| compound | symmetry | case | method | remark | result | experiment |
|---|---|---|---|---|---|---|
| ordered In$_{0.5}$Ga$_{0.5}$N | P3m1, #156 | (11-20) surface, 6.7 Å film | DFT-LDA | - | E$_{vac}$ − E$_{CBM}$ 4.96 eV | - |
| HfZrO4 | Pmmn | (100) surface, 5.3 Å film | HSE06@PBE | - | calculated smallest direct gap 4.266 eV | - |
| Na2AgSn | P63/mmc | (10-10) surface, 4.2 Å film | DFT (PBE) | - | surface formation energy 0.42 J/m2 | - |
| WNbSe$_{2}$Te$_{2}$ | P-6m2, #187 | Sb-for-W substitution, 1 in 4 | PBE+D3(BJ) | - | unit-cell parameter a 3.495 Å; cell length c 13.04 Å; mean dopant–neighbour distance over the 6 closest atoms 2.954 Å; change in average atomic volume 2.940 % | - |
| ordered Hf$_{0.25}$Zr$_{0.75}$O$_{2}$ | Amm2, #38 | Lu-for-Zr substitution (site 2 of 2), 1 in 6 | DFT (PBE) | - | calculated largest energy gap near the Fermi level 4.160 eV; calculated occupied-unoccupied gap 0.000 eV | - |
| magnesium zinc cadmium telluride (Mg$_{3}$ZnCd$_{2}$Te$_{6}$) | Cm, #8 | (010) surface, 13.6 Å film | CHGNet 0.3.0 (machine-learned potential) | - | surface formation energy 0.14 J/m2 | - |
| Na3Ba2SrP3 | Amm2 | - | DFT (PBEsol) | - | volumetric mass density 3.643 g/cm³; average nearest-neighbour interatomic distance 3.038 Å; unit-cell parameter a 4.567 Å; unit-cell parameter b 13.39 Å; cell length c 7.814 Å; average distance from Sr to its 11 nearest neighbors 3.402 Å | - |
| MoSTe | R3m | - | HSE06@PBE | - | calculated smallest direct gap 2.083 eV | - |
| AlGaPSb | R3m, #160 | - | DFT (PBE) | - | average DOS within approximately ±0.4 eV of the Fermi level 0.084 states/eV per atom | - |
| thallium chloride (TlCl) | Fm-3m, #225 | neutral Cl vacancy defect, 32-atom cell | DFT-LDA | doubtful | net spin magnetic moment per cell 0.481 Bohr magnetons; largest local spin magnetic moment μ$_{spin}$ 0.089 Bohr magnetons | - |
| Ru2Cu3Al5 | P4/mmm | Zn substituting for Al (next to 6 Al and 8 Ru), 1 in 20 | vdW-DF2 | - | average DOS within approximately ±0.4 eV of the Fermi level 0.340 states/eV per atom | - |
| moncheite (PtTe$_{2}$) | - | Se-for-Te substitution, 1 in 18 | DFT (PBE) | - | average DOS within approximately ±0.4 eV of the Fermi level 0.372 states/eV per atom | - |
| NiCdZnSn intermetallic | P3m1, #156 | (11-20) surface, 8.4 Å film | DFT (PBEsol) | doubtful | average DOS within approximately ±0.2 eV of the Fermi level 0.451 states/eV per atom | - |
| scandium cadmium indium oxide (ScCdInO$_{4}$) | R3m, #160 | - | DFT (PBE) | - | unit-cell parameter a 3.495 Å; cell length c 28.26 Å; volumetric mass density 5.600 g/cm³; average nearest-neighbour interatomic distance 2.137 Å; min. internuclear distance 2.019 Å | - |
| ruthenium rhodium oxide (RuRhO$_{4}$) | P2$_{1}$/c, #14 | - | r2SCAN+rVV10 | - | calculated E$_{gap}$ 0.00 eV | - |
| Ta$_{3}$Cu intermetallic | Pm-3m, #221 | (111) surface, 7.0 Å film | PW91 | - | average DOS within approximately ±0.2 eV of the Fermi level 1.022 states/eV per atom | - |
| iron nickel antimonide (FeNi$_{6}$Sb) | P4/mmm, #123 | neutral Ni vacancy defect (next to 4 Fe and 8 Ni), 32-atom cell | DFT (PBEsol) | - | average DOS within approximately ±0.4 eV of the Fermi level 0.830 states/eV per atom; DOS spin polarization near E$_{F}$ -35.12 %; net spin magnetic moment per cell 20.16 Bohr magnetons; largest local spin magnetic moment μ$_{spin}$ 2.921 Bohr magnetons | - |
| orthorhombic tridymite (SiO$_{2}$) | C222$_{1}$, #20 | (110) surface, 13.1 Å film | HSE06@PBE | - | ionization potential (IP) 7.89 eV | SiO2 (amorphous): ionisation energy 9.4 eV |
| TiAgTlCsF$_{6}$ | F-43m, #216 | - | RPBE | - | largest local spin magnetic moment μ$_{spin}$ 0.803 Bohr magnetons | - |
| ferrite (Fe) | - | - | DFT-LDA | - | average DOS within approximately ±0.2 eV of the Fermi level 0.997 states/eV per atom; Fermi velocity averaged over the Fermi surface 3.956 10⁵ m/s; DOS spin polarization near E$_{F}$ 45.16 %; largest local spin magnetic moment μ$_{spin}$ 2.154 Bohr magnetons | ordered moment 2.2 μB (for Fe, neutron scattering) |
| Y$_{3}$Pd$_{4}$ intermetallic | R-3, #148 | neutral Pd vacancy defect (site 2 of 3), 28-atom cell | r2SCAN meta-GGA | - | average outward breathing displacement of the defect's nearest neighbours -0.016 Å; largest displacement magnitude among host-lattice atoms 0.054 Å | - |
| hexagonal RbBa2PCl2 | P-6m2 | (11-20) surface plane, d_slab = 6.7 Å | DFT (PBEsol) | - | E$_{vac}$ − E$_{CBM}$ 2.04 eV | - |
| CaAl2Si2 | P-3m1 | Ge substituting for Si, 1 in 12 | DFT (PBEsol) | - | unit-cell parameter a 4.136 Å; cell length c 7.004 Å; mean dopant–neighbour distance over the 4 closest atoms 2.563 Å; change in average atomic volume 0.242 % | - |
| ordered Mg$_{0.2}$Zn$_{0.8}$S | R3m, #160 | (11-20) surface, 5.7 Å film | PET-MAD-S 1.6 (machine-learned potential) | - | surface formation energy 0.60 J/m2 | - |
| Si$_{3}$C | P3m1, #156 | (11-20) surface, 3.4 Å film | r2SCAN+D4 | doubtful: it includes the strain energy of another functional's geometry | surface formation energy 0.73 J/m2 | - |
| hafnium zirconium tungsten carbide (Hf$_{2}$ZrWC$_{4}$) | C2/m, #12 | (010) surface, 6.4 Å film | r2SCAN meta-GGA | - | E$_{vac}$ − E$_{F}$ 3.58 eV | - |
| LaGa$_{2}$ intermetallic | P6/mmm, #191 | (11-20) surface, 10.7 Å film | DFT (PBEsol) | - | average nearest-neighbour interatomic distance 2.764 Å; slab thickness between the outermost nuclei 8.762 Å; min. internuclear distance 2.465 Å | - |
| Nb$_{2}$GeS | Imm2, #44 | - | DFT (PBE) | - | Fermi velocity averaged over the Fermi surface 3.354 10⁵ m/s | - |
| gallium arsenide (GaAs) | P3m1, #156 | neutral Ga vacancy defect, 36-atom cell | HSE06 hybrid DFT | doubtful: the step to a band edge, which was taken from another method's bands, may not hold here | calculated largest energy gap near the Fermi level 0.385 eV; calculated occupied-unoccupied gap 0.000 eV | undoped GaAs (phase not stated): band gap 1.4 eV (n+ layer, rounded value) |
| scandium aluminum oxide (ScAlO$_{3}$) | R32, #155 | P-for-O substitution (next to 2 Al and 2 Sc), 1 in 24 | SevenNet-l3i5 (machine-learned potential) | - | substitution energy 8.09 eV | - |
| Pt$_{3}$TiSSe$_{7}$ | Pm, #6 | P-for-Se substitution (site 2 of 7), 1 in 14 | DFT (PBE) | doubtful: it includes the strain energy of another functional's geometry | substitution energy 0.56 eV | - |
| Nb$_{2}$Ta$_{4}$CN$_{5}$ | Pm, #6 | - | DFT (PBEsol) | - | average volume per atom 11.4 Å³/atom | - |